Simulation summary

* antiperovskite Mn3PdN: r2SCAN (remark: not the ground state) DOS near EF (about ±0.2 eV) 0.626 states/eV per atom, spin polarization P close to the Fermi level -67.79 %, maximum local spin moment 3.706 μ_B
* InGaO3 (R-3): LDA calculated bandgap 1.27 eV [expt.: InGaO3 (β-Ga2O3 type, C2/m): band gap 3.3 eV (approximate)]
* Li2Ni2SnO6 (Cmce): PBE+U formation energy -1.65 eV atom⁻¹
* HfZr2Ga (Fm-3m): WC DOS near EF (about ±0.2 eV) 1.294 states/eV per atom, Fermi-surface average of vF 2.622 10⁵ m/s
* SrCoTl4 (Cmcm): PBE length of lattice vector a 4.653 Å, b-axis lattice constant 18.00 Å, unit-cell edge length c 7.586 Å
* B-type Sc2O3 (C2/m), +1.5% uniaxial strain along [001]: MACE-MPA-0 (machine-learned potential) energy relative to the unstrained structure 2.155 meV atom⁻¹, σ (uniaxial, tension positive) 4.016 GPa
* BaSrMg4Bi4 (P-3m1), +1.2% uniaxial strain along [1-100]: PBEsol directional harmonic mean hole mass ⟨1/mh*⟩⁻¹ 0.076 mₑ
* monoclinic AlNbO4 (C2/m), -3% biaxial strain in the (001) plane: PBE length of lattice vector a 11.88 Å, b-axis lattice constant 3.679 Å, unit-cell edge length c 6.668 Å, theoretical density 4.390 g/cc, ⟨dNN⟩ 1.836 Å, shortest bond length from Al to its first coordination sphere 1.807 Å [expt.: AlNbO4 (C2/m): a = 12.156, b = 3.735, c = 6.489 Å (X-ray powder diffraction, on the paper's own axes)]
* rock-salt NbC (Fm-3m), +0.75% biaxial strain in the (001) plane: MEAM (force field) (remark: without LO-TO splitting) ω_max(Γ) 545 cm-1 [expt.: unstrained NbC (Fm-3m): zone-centre TO phonon 17 THz (zone-centre optical mode, TO and LO not distinguished)]
* TiTa3Nb2C3 (Cm), -1% biaxial strain in the (001) plane: r2SCAN d_max from Ta to its first coordination shell 2.189 Å, ε⊥ (normal to the (001) plane) 0.708 %
* A15 Cr3Si, -2.4% biaxial strain in the (111) plane: PBE DOS near EF (about ±0.2 eV) 0.690 states/eV per atom, energy relative to the unstrained structure 22.50 meV atom⁻¹, direction-averaged in-plane stress σip (positive for tension) -12.82 GPa
* PbHfO3 (Amm2): PBE formation energy -2.58 eV atom⁻¹
* BP (P63/mmc), -0.5% uniaxial strain along [1-100]: rev-vdW-DF2 mean atomic volume 15.8 Å³/atom [expt.: unstrained BP (F-43m): volume 11.68 Å³/atom (diffraction)]
* Y2SSe2 (P-6m2), +1% biaxial strain in the (0001) plane: SCAN mean atomic volume 30.2 Å³/atom
* Na5NiSO2 (P4/mmm): PBE magnetization M 0.11 μ_B/atom
* ReTe2 (P63/mmc): LDA density of states at the Fermi level 0.915 states/eV per atom, total-energy difference E − E_R3m -0.74 meV atom⁻¹
* FePt2Ni (P4/mmm), +1% uniaxial strain along [001]: PBEsol mean atomic volume 13.2 Å³/atom
* Pb2TiNbO6 (P4/mmm), at 5 GPa: PBE DOS near EF (about ±0.2 eV) 0.262 states/eV per atom
* TiTaGe2 (Pmm2), +2% biaxial strain in the (100) plane: PBEsol mean atomic volume 16.4 Å³/atom
* Ba2OI2 (Cmmm), +1% uniaxial strain along [010]: PET-MAD-S 1.6 (machine-learned potential) mean atomic volume 35.0 Å³/atom
* ScGaS3 (P3m1), at 1.5 GPa: PBE+D3(BJ) (remark: doubtful) shortest bond length from S to its first coordination sphere 2.216 Å
* WSeS, two-dimensional structure: r²SCAN+SOC average two-dimensional elastic modulus E2D 135.6 N/m
* TaMo3S8 (P-6m2), +1.5% uniaxial strain along [0001]: GFN1-xTB (tight binding) (remark: doubtful: it relaxed to a cell whose proportions differ from the given one's by over 8%) DOS near EF (about ±0.4 eV) 0.213 states/eV per atom, energy relative to the unstrained structure 0.946 meV atom⁻¹, σ (uniaxial, tension positive) 1.110 GPa
* cubic perovskite KPbBr3: SCAN calculated direct gap Eg,dir 1.843 eV
* LaIr3Si2 (P6/mmm): PBE+rVV10L calculated bandgap 0.00 eV
* CuC5N3H4S (P21), +1% biaxial strain in the (001) plane: r²SCAN+D3(BJ) (remark: doubtful: the k-points may have missed a band edge, or a crossing of bands) me* 5.32 mₑ
* Ti3Hf2C2N3 (Cm), -1.5% biaxial strain in the (010) plane: SevenNet-0 (machine-learned potential) mean atomic volume 10.6 Å³/atom
* Ta3VO10 (Pm), on the lattice of Ta3NbO10: LDA me* 1.99 mₑ
* Al2PAs (P-4m2): PBEsol calculated direct gap Eg,dir 1.325 eV
* TaReS2Se2 (P3m1): PBE+D3(BJ) formation energy -0.63 eV atom⁻¹
* WMn (R-3m): r2SCAN (remark: not the ground state) density of states at the Fermi level 1.040 states/eV per atom, Fermi-surface average of vF 4.264 10⁵ m/s, spin polarization P close to the Fermi level -24.39 %, maximum local spin moment 2.802 μ_B
* HgZrTa2O8 (Cm): PBEsol (remark: doubtful) directional harmonic mean hole mass ⟨1/mh*⟩⁻¹ 2.152 mₑ